Computed values

[DFT-r2SCAN] Rh3 Ti1 Zn2 (Cmmm, no. 65): density = 9.88 g/cm³, energy above competing phases = -5 meV/atom, cohesive energy = 4.73 eV/atom, states at Fermi level = 0.27 per eV per atom
[r²SCAN+rVV10] Sb3 Sn1 (R-3m, no. 166): volume = 29.9 Å³/atom
[DFT-r2SCAN] Zn2Mn3O8 (P63mc): density = 5.34 g/cm³, cohesive energy = 4.63 eV/atom; vs measured: Zn2Mn3O8 (ordered spinel): density = 5.06 g/cm³ (X-ray density)
[r²SCAN+rVV10] Bi1 Ge1 Na1 Te3 (P3m1, no. 156): volume = 30.4 Å³/atom
[RPBE] B2 Gd1 Ir3 (11-21) surface (P6/mmm, no. 191) (remark: relaxed again to a c axis 7% longer than its try's): adsorption energy of H by RPBE = -0.74 eV, adsorption energy of CO by RPBE = -2.063 eV, adsorption energy of H less that of CO by RPBE = 1.33 eV
[optB86b-vdW] S2 Te1 (R-3m, no. 166): net moment = 0.00 μB/atom
[r²SCAN+U+rVV10] Rb3FeCl5 (I422): shear modulus = 10 GPa, Young's modulus = 26 GPa
[DFT-r2SCAN] Sn1 Ta1 (100) surface (P213, no. 198): work function = 4.17 eV
[r²SCAN+rVV10] N4 O2 S4 (P21/c, no. 14): volume = 15.9 Å³/atom
[evGW0 from r²SCAN] O6 Ti2 Zr1 (C2/m, no. 12): least direct gap by evGW0 = 5.55 eV
[DFT-r2SCAN] Cu2 O8 Sr5 (100) surface (I4/mmm, no. 139) (remark: on (100), with the saddle 0.04 eV below the gas): barrier to splitting gaseous H2 in r2SCAN = 0 eV
[DFT-r2SCAN] Bi8Rh8O27 (R3m): energy of formation = -1.12 eV/atom
[DFT-HSE06] Ag1 Cd2 Ga1 Se4 (Cm, no. 8): computed least direct gap = 0.67 eV, computed band gap with spin-orbit coupling = 0.64 eV; vs measured: Ag1 Cd2 Ga1 Se4 (phase not stated): band gap = 1.74 eV (77 K, approximate value); Ag1 Cd2 Ga1 Se4 (Pmn21): band gap = 1.7 eV (293 K, optical absorption edge)
[DFT-r2SCAN] Ag2 B1 In1 S4 (100) surface (I-4, no. 82): surface energy = 0.69 J/m2
[DFT-r2SCAN] kappa-phase Zr9Mo4O3: bulk modulus = 165 GPa
[DFT-r2SCAN] Be2 S3 Zn1 (Fdd2, no. 43): density = 3.10 g/cm³, energy above competing phases = 18 meV/atom, cohesive energy = 4.10 eV/atom
[DD-r²SCANH with spin-orbit coupling] Ag2 Ba1 Ge1 S4 (I-42m, no. 121): excess of the least direct gap over the band gap by DD-r2SCANH = 0.42 eV
[DFT-r2SCAN] O9 Ti8 (10-1) surface (C2/m, no. 12): work function = 2.09 eV
[r²SCAN+rVV10] Pb2 Sb2 Te5 (P-3m1, no. 164) (remark: without spin-orbit coupling): computed band gap = 0.56 eV
[vdW-DF-cx] Er1 Ge2 Mn2 (I4/mmm, no. 139) (remark: 4f moments left out): largest atomic moment = 2.05 μB, magnetisation = 0.00 T, size of the spin polarisation at Fermi level = 0.00 %, lead of parallel spins over the best other order = -17 meV per magnetic atom; vs measured: ordered moment = 6.81 μB (polycrystal, for Er, 1.8 K, neutron powder diffraction)
[DFT-r2SCAN] MgZn3S4 (P-43m): volume = 20.3 Å³/atom
[r²SCAN+rVV10, against HSE06's band edges] Se2 Si1 (P21/c, no. 14), Pb replacing Se: defect's donor level, below the conduction-band bottom = 2.29 eV, defect's acceptor level, above the valence-band top = 2.56 eV, defect's deepest level, from the nearer band edge = 0.95 eV, peak of the defect's emission = 1.57 eV, defect's classical barrier to capture = 1.29 eV
[DFT-HSE06] wurtz-stannite Ag2CdGeS4: computed band gap = 1.75 eV; vs measured: Ag2CdGeS4 (Pna21): band gap = 2.32 eV (UV/vis/NIR diffuse reflectance)
[the study of a defect (r²SCAN, along one configuration coordinate)] Cd1 Cu1 Ga1 S3 (Cm, no. 8), N replacing S: width of the defect's emission band at half its height, at 300 K = 0.16 eV
[DFT-r2SCAN] Cu2 Se2 Sn1 Te2 Zn1 (101) surface (P1, no. 1): surface energy = 0.38 J/m2
[DFT-HSE06] LiSCN (Pnma): computed least direct gap = 5.11 eV, density = 1.75 g/cm³, energy above competing phases = 179 meV/atom
[BEEF-vdW, on RPBE's structures] Al5 Hf1 Ni2 (114) surface (I4/mmm, no. 139): adsorption energy of Cl by BEEF-vdW = -1.72 eV
[DFT-r2SCAN] Bi2 Sr2 Te5 (P-3m1, no. 164): volume = 37.0 Å³/atom
[HSE06+D3] Al2 As4 Cd1 Sn1 (I-42m, no. 121): volume = 24.4 Å³/atom
[r²SCAN+rVV10] Hg8 Mo1 Te12 Zn3 (01-1) surface (P1, no. 1): surface energy = 0.34 J/m2
[DFT (LDA)] SrLa2Cu6 (P6/mmm): energy of formation = -0.10 eV/atom
[r²SCAN+U with independent particles and HSE06's gap, where absorption reaches 1 per μm] YCr(BO3)2 (R-3), gap: HSE06, wavelength: 589, thickness: 500 (remark: by direct transitions alone, 0.30 eV above the indirect gap): photon energy at which absorption reaches 1 per μm = 5.14 eV